| Formula | Space group | System | Method | Remark | Result | measured |
|---|---|---|---|---|---|---|
| FeSi-type OsSi | P213, No. 198 | - | r²SCAN | doubtful: two programs disagree under PBEsol | extinction coefficient κ (λ = 589 nm) 1.557; RI at 193 nm 3.413 | - |
| CaSn2Ge2O9 | C2 | - | r²SCAN | - | formation enthalpy -1.96 eV per atom | - |
| orthorhombic O2Sr | Cmcm, No. 63 | - | PBEsol | - | mean atomic volume 17.0 Å3/atom | O2Sr (I4/mmm): volume 13.76 Å³/atom (diffraction) |
| monoclinic Se3Zr | P21/m, No. 11 | - | r2SCAN+D3(BJ) | - | density of states within about 0.4 eV of the Fermi energy 0.059 states/eV per atom | - |
| cubic InPd7 | Fm-3m, No. 225 | Hg_In defect, 1 in 4 | r2SCAN+SOC | - | substitution energy E_sub 1.28 eV | - |
| monoclinic Al2AsB6P2Sb5 | Cm, No. 8 | - | optPBE-vdW | doubtful: it includes the strain energy of another functional's geometry | mixing energy relative to AlB3PAs3 and AlB3PSb3 in the Pm structure -12.52 meV atom⁻¹ | - |
| HfSbY | - | (100)-oriented film, about 8 Å thick (on the ordered crystal's own axes), with Lu for the outermost Y | HSE06 | - | density of states within about 0.2 eV of the Fermi energy 0.744 states/eV per atom | - |
| monoclinic Ba2Li3N4Ta | C2/c, No. 15 | (001) slab, 19.2 Å film | MACE-MPA-0 (machine-learned potential) | - | specific surface energy 0.64 J/m2 | - |
| monoclinic C4Ta2Ti3 | C2/m, No. 12 | Mo_Ta defect, 1 in 6 | r²SCAN | - | substitution energy E_sub 0.86 eV | - |
| CaLaAgSe3 | P21/m | (001) surface, 17.9 Å film | HSE06 | - | calculated band gap E_g 1.70 eV | - |
| Co2Ni3 | C2/m | - | optB86b-vdW | - | density of states within about 0.4 eV of the Fermi energy 1.230 states/eV per atom; degree of spin polarisation around E_F -66.68 %; largest local spin magnetic moment μ_spin 1.670 μ_B | - |
| tetragonal BaNiP2Ti | I-4m2, No. 119 | - | r²SCAN | - | calculated energy of the lowest unoccupied state relative to the highest occupied state 0.060 eV | - |